First-principles data

With DFT-r2SCAN, we obtain for a two-dimensional crystal of SnTe2 a density of states within about 0.4 eV of the Fermi level of 0.370 states/eV per atom.
With DFT (LDA), we obtain for the (110) surface plane of rock-salt PbSe (film 13.1 angstroms in thickness) a mean distance to the nearest neighbour of 2.856 Å, a distance between the film's outermost nuclei of 10.55 Å and a shortest distance between two atoms of 2.837 Å.
With DFT-PBE, we obtain for the (010) surface plane of Ag2GeS3 in Cmc21, No. 36 (film 3.5 angstroms in thickness) an electron affinity of 3.98 eV.
With DFT-PBEsol, we obtain for the (10-10) surface plane of 4H-SiC (H-capped slab of thickness 10.7 Å) a surface energy relative to the bulk and H2 molecules of -0.017 J/m².
With PBE0@PBE, we obtain for neutral Cd on the Zn site (Cd_Zn) in CdZn3S4 in P-43m, No. 215 (32-atom simulation cell) a computed widest gap near the Fermi level of 3.415 eV and a computed gap between filled and empty levels of 3.415 eV. When Cd0.25Zn0.75S (alloy, P63mc) is measured, the band gap is 3.2 eV (film, optical absorption).
With PET-OMat-S (machine-learned potential), we obtain for the (110) surface plane of RuCoNiAl in F-43m, No. 216 (film 6.1 angstroms in thickness) a surface energy of 2.10 J/m².
Calculations on the (11-20) surface plane of Mg3P2 in P-3m1, No. 164 (film 12.4 angstroms in thickness) with PBE0@PBE yield an ionization potential of 5.05 eV.
Calculations on the (100) surface plane of HfSnO4 in P21/m, No. 11 (film 11.3 angstroms in thickness) with TPSS yield an electron affinity of 4.61 eV.
Calculations on SnMoS4 in Cm, No. 8 with PBE+D3(BJ) yield a lattice constant a of 11.44 Å, a lattice constant b of 3.354 Å, a lattice constant c of 6.241 Å, a density of 4.836 g/cm³, a mean distance to the nearest neighbour of 2.439 Å and a β of the conventional cell of 100.4 °.
With r2SCAN+rVV10, we obtain for a two-dimensional crystal of InGaSe2 in R3m, No. 160 (layer number N = 1) (remark: doubtful: it includes the strain energy of another functional's geometry) a formation energy of -0.58 eV per atom.
With DFT (LDA), we obtain for the (100) surface plane of C54 TiGe2 (film 6.2 angstroms in thickness) a work function of 4.28 eV.
With DFT-r2SCAN, we obtain for TiNbB4 in P6/mmm, No. 191 a density of states within about 0.4 eV of the Fermi level of 0.247 states/eV per atom.
Calculations on Na substituting for Sr in SrCd2As2 in P-3m1 (under +1.2% of biaxial strain in the (0001) plane (on the ordered crystal's own axes), 1 in 6) with DFT-PBE yield a computed widest gap near the Fermi level of 0.303 eV and a computed gap between filled and empty levels of 0.000 eV.
With DFT-PBEsol, we obtain for Mn on the Ti site (Mn_Ti) in TiNbH4 in R-3m, No. 166 (1 out of 4) a lattice constant a of 3.122 Å, a lattice constant c of 15.21 Å, a mean distance from the doped site to its 8 nearest neighbours of 1.792 Å and a change in volume per atom of -2.850 %.
With DFT (LDA), we obtain for the (11-20) surface of AlB2-type ZrB2 in P6/mmm (7.8 Å film) a work function of 4.17 eV. Measurements on ZrB2 (P6/mmm) find a work function of 3.7 eV (probably effective work function, thermionic emission).
With GFN1-xTB (tight binding), we obtain for ZrGeSi4N8 in F-43m, No. 216 a mean electron effective mass of 0.42 electron masses.
Calculations on the (100) surface plane of BaCoNiAs2 in I-4m2, No. 119 (film 8.1 angstroms in thickness) with DFT (LDA) yield a computed band gap of 0.00 eV.
With r2SCAN+rVV10, we obtain for a two-dimensional crystal of 3R-MoSe2 (4L) (remark: doubtful) an electron affinity of 4.06 eV.
Calculations on β-InSe in P63/mmc with DFT (LDA) yield a formation energy of -0.47 eV per atom. Experimentally, InSe (phase not stated) has a formation enthalpy of -118 kJ/mol (powder, 298.15 K, uncertainty 13 kJ/mol, auxiliary data not documented, oxygen combustion calorimetry).
Calculations on a (001) film of SrS (about 12 Å thick, with Pb for the outermost Sr) with revPBE yield an electron affinity of 3.10 eV.
With WC, we obtain for the (110) surface plane of γ-TiAl (film 12.0 angstroms in thickness) a computed band gap of 0.00 eV. Experiment gives bulk TiAl (phase not stated) a band gap of 0 eV (metallic, no gap).
With DFT-PBEsol, we obtain for K on the Cs site (K_Cs) in NaCl-type CsH (1 out of 27) a lattice constant a of 6.237 Å, a mean distance from the doped site to its 6 nearest neighbours of 2.964 Å and a change in volume per atom of -1.089 %.
With DFT-r2SCAN, we obtain for Si3GeC2 in Pm (remark: doubtful: it includes the strain energy of another functional's geometry) an energy of mixing from SiGe and SiC in the Pm structure of 3.017 meV/atom.
Calculations on the (11-20) surface plane of CuPt-ordered GaAlAs2 (film 6.1 angstroms in thickness) with HSE06@PBE yield a computed band gap of 0.94 eV.
Calculations on the (110) surface plane of HfTi2N3 in I4/mmm, No. 139 (film 8.7 angstroms in thickness) with vdW-DF-cx yield a work function of 2.66 eV.
With DFT-r2SCAN, we obtain for the (110) surface plane of ScTaMnCo in P4mm, No. 99 (film 8.6 angstroms in thickness) (remark: doubtful) a computed band gap of 0.00 eV.
Calculations on FeCoNi in P3m1 with PET-OMat-S (machine-learned potential) yield a shear modulus (Hill average) of 63.78 GPa, a Young's modulus (Hill average) of 171.8 GPa, an elastic constant C11 of 334.9 GPa, an elastic constant C12 of 146.7 GPa, an elastic constant C13 of 84.88 GPa and an elastic constant C33 of 378.8 GPa. Measurements on FeCoNi (alloy, Fm-3m) find a Young's modulus of 174 GPa (isotropic average from single-crystal sound velocities). Measurements on FeCoNi (Fm-3m) find a shear modulus of 60 GPa (polycrystal).
With rev-vdW-DF2, we obtain for a two-dimensional crystal of PbBrI in R3m, No. 160 (layer number N = 1) (remark: doubtful) an ionization potential of 6.97 eV.
With r2SCAN+D3(BJ), we obtain for a two-dimensional crystal of GaS in P63mc, No. 186 (2L) an ionization potential of 6.15 eV. Measurements on GaS (P63/mmc) find an ionisation energy of 6.5 eV (ultraviolet photoemission in ultrahigh vacuum).
With DFT-PBEsol, we obtain for Ag substituting for Pt in orthorhombic PtSi in Pnma (12.5% Ag) a density of states within about 0.4 eV of the Fermi level of 0.279 states/eV per atom.
Calculations on MoSeTe in R3m, No. 160 with DFT-r2SCAN yield a hole mass (harmonic mean over directions) of 0.970 m_e.
Calculations on a neutral Ga vacancy in GaSb in P3m1 (36-atom cell) with DFT-PBE yield a mean outward shift of the defect site's first shell of neighbours of -0.260 Å and a largest shift of a host atom of 0.356 Å.